Within PBE, KLaHf2O6 in Amm2 is found to have an E_form of -3.3 eV atom⁻¹.
Within rVV10, ReSe3TaTe in P3m1 is found to have a density of 8.772 g/cm³, a mean nearest-neighbour (NN) spacing of 2.626 angstrom, a unit-cell edge length a of 3.521 angstrom, a c-axis lattice parameter of 12.90 angstrom and a mean bond length between the Re site and its 6 nearest neighbours of 2.644 angstrom.
Within PBE+D3(BJ), HfSSe3Ti in P3m1 (+1.5% uniaxial deformation along [11-20]) is found to have a unit-cell edge length a of 3.582 angstrom, a c-axis lattice parameter of 11.76 angstrom, a density of 6.238 g/cm³, a mean nearest-neighbour (NN) spacing of 2.559 angstrom, a minimum first-shell coordination distance d_min of Hf of 2.518 angstrom and a longest center-to-vertex distance in the Hf coordination polyhedron of 2.662 angstrom.
AsCrILi in P3m1 was studied in revPBE, where its mean atomic volume equals 23 Å^3/atom.
Within PBE0@PBE, Mo2S6W in P3m1 is found to have a calculated minimum direct band gap of 2.753 eV.
rock-salt NSc (+2.4% [110] uniaxial strain, lateral dimensions fixed) was studied in PBEsol (remark: without LO-TO splitting), where its highest-frequency Γ mode without LO–TO splitting equals 309 cm⁻¹. As measured, NSc (Fm-3m) has a highest zone-centre phonon of 340.7 cm⁻¹ (film, spectroscopic ellipsometry).
Hg3SSe2 in I-4m2 (cell parameters taken from Cd3SSe2) was studied in SevenNet-0 (machine-learned potential) (remark: without LO-TO splitting), where its highest-frequency Γ mode without LO–TO splitting equals 221 cm⁻¹.
Within WC, C2InMn6Sn in P4/mmm is found to have a calculated band gap Eg of 0.0 eV.
Within PBE, CuMnTe2 in P-3m1 (+4.5% shear deformation between [11-20] and [0001]) is found to have a DOS within ~0.2 eV of EF of 0.461 states/eV per atom, an average electron speed at the Fermi level of 4.896 10⁵ m/s, a spin polarisation of the electronic states near the Fermi level of 28.59 %, a maximum spin magnetic moment on a single atom of 3.842 Bohr magnetons, an E_strained − E_unstrained of 2.132 meV per atom and a shear stress of 0.678 GPa.
Within r2SCAN, fluorite-type NiSi2 is found to have a DOS within ~0.2 eV of EF of 0.273 states/eV per atom and an average electron speed at the Fermi level of 6.668 10⁵ m/s.
B6Th in Pm-3m (+1.6% equibiaxial strain in (001)) was studied in PBEsol (remark: without LO-TO splitting), where its highest-frequency Γ mode without LO–TO splitting equals 1309 cm⁻¹.
BaF2I2Sr in R-3m was studied in vdW-DF-C09, where its effective mass of electrons equals 0.67 m₀.
Within r2SCAN+rVV10, GeS5Se5Sn4 in P3m1 (remark: doubtful: it includes the strain energy of another functional's geometry) is found to have an E_form of -0.4 eV atom⁻¹.
Within PBEsol, SnSi2Ge3 in P3m1 is found to have a DOS within ~0.2 eV of EF of 0.058 states/eV per atom.
Within rev-vdW-DF2, Sc2Ge2Te5 in P-3m1 is found to have a harmonic mean of the directional hole effective masses of 0.672 m₀.
B2NiSm in P41 was studied in PBE, where its E_form equals -0.3 eV atom⁻¹.
Within PBEsol, LiNiGaCl6 in P-31c (on the lattice of LiPdGaCl6) is found to have a net spin moment of 0.2 Bohr magnetons per atom.
Within PBEsol, CoPt in P63/mmc is found to have an E_form of 0.0 eV atom⁻¹. As measured, CoPt (P4/mmm) has a formation enthalpy of -25 kJ/mol (thermochemical compilation).
Within PET-MAD-S 1.6+D3(BJ) (machine-learned potential), Sb2Se3 in Pnma is found to have a mean atomic volume of 28 Å^3/atom. As measured, it has a volume of 26.92 Å³/atom (diffraction).
InGaSeTe in Fmmm (+2.25% biaxial strain in the (001) plane) was studied in r2SCAN, where its longest center-to-vertex distance in the Ga coordination polyhedron equals 2.665 angstrom and its (001) out-of-plane strain equals -1.562 %.
AgPd2Sn2 in P3m1 was studied in SevenNet-l3i5 (machine-learned potential), where its mean atomic volume equals 20 Å^3/atom.
AsLuO6Pb2 in P4/mmm (under 20 GPa) was studied in HSE06, where its calculated band gap Eg equals 1.3 eV.
AlIn2N6Sc3 in P3m1 was studied in B3LYP, where its calculated band gap Eg equals 3.0 eV.
Within PET-OMat-S (machine-learned potential), CuAu-ordered InGaP2 in P-4m2 is found to have a mean atomic volume of 24 Å^3/atom.